Fe6CoPt5 in P4/mmm
functional: MACE-MPA-0 (machine-learned potential)
lowest zone-center optical phonon frequency (negative if imaginary): 67.56 1/cm

GeSiN2O in Cm, +2% axial strain in the [010] direction
functional: PBE
calculated Eg (direct): 3.278 eV

TiGeO4 in Cmmm
functional: SevenNet-0 (machine-learned potential)
cell volume per atom: 10.3 Å3/atom

InN in F-43m
functional: PET-MAD-S 1.6 (machine-learned potential)
shear sound speed (polycrystalline): 2.779 km/s
ΘD (elastic): 371.4 K
expt.: InN (P63mc): Debye temperature = 674 K (300 K)

ordered Ga0.5Al0.5Sb in P3m1, +2% (11-20) biaxial strain
functional: vdW-DF
cell volume per atom: 32.9 Å3/atom

TiSi in Cmmm
functional: MACE-MPA-0 (machine-learned potential)
cell volume per atom: 14.4 Å3/atom

altaite (PbTe), +2% (001) biaxial strain
functional: LDA
strain-induced change in total energy: 10.51 meV per atom
mean biaxial stress (tension positive): 2.483 GPa

ordered AgScTe0.5Se1.5 in Fmm2
functional: MACE-MPA-0 (machine-learned potential)
remark: without LO-TO splitting
ω_max(Γ): 232 1/cm

orthorhombic SnSe in Pnma
functional: rVV10
cell volume per atom: 28.8 Å3/atom
expt.: SnSe (Fm-3m): volume = 27.27 Å³/atom (diffraction)

FeCo2 in P-3m1
functional: PW91
electronic DOS in a window of about ±0.2 eV centered on the Fermi energy: 1.063 states/eV per atom
average band velocity magnitude at EF: 2.965 10⁵ m/s
spin polarization near the Fermi level: -44.43 %
maximum local spin moment: 2.295 μ_B

Rb3Cl2Br in P-6m2
functional: PET-MAD-S 1.6 (machine-learned potential)
lowest zone-center optical phonon frequency (negative if imaginary): 39.40 1/cm

PbMgSe2 in P3m1
functional: HSE06@PBE
calculated E_gap: 1.61 eV

W2TiGeSi5 in I4mm, +2% (001) biaxial strain
functional: PBEsol
cell volume per atom: 14.2 Å3/atom

4H-Ge
functional: Tersoff (force field)
second-order elastic constant C44: 53.62 GPa
Poisson's ratio (Hill): 0.195
calculated Vickers hardness (empirical relation): 8.769 GPa
speed of sound (longitudinal, polycrystalline): 5.362 km/s
shear sound speed (polycrystalline): 3.301 km/s
ΘD (elastic): 383.4 K
expt.: Ge (Fd-3m): Vickers hardness = 7.5 GPa (single crystal, 300 K), longitudinal speed of sound = 5400 m/s, or 5.4 km/s, transverse speed of sound = 3.18 km/s (298 K, quasi-isotropic); Ge (diamond cubic, Fd-3m): Poisson's ratio = 0.278 (125 to 375 K); Ge (phase not stated): Debye temperature = 374 K (low-temperature value)

WVMo2O8 in Pmmm
functional: PBE
calculated E_gap: 0.00 eV

TaSi5Ge6 in C2
functional: GFN1-xTB (tight binding)
remark: without LO-TO splitting
ω_max(Γ): 330 1/cm